Computed values

| Formula | Space group | Theory | Mean atomic volume [Å^3/atom] | measured |
|---|---|---|---|---|
| MnAl₂O₄ spinel | - | r²SCANh | 9.8 | - |
| FeB-type TiB | - | vdW-DF3-opt2 | 10.5 | volume = 10.67 Å³/atom (diffraction) |
| tetragonal TiBe₁₂ | - | r2SCAN meta-GGA | 8.6 | - |
| SrIn₂As₂ (strontium indium arsenide) | P6₃/mmc, #194 | BLYP | 31.2 | - |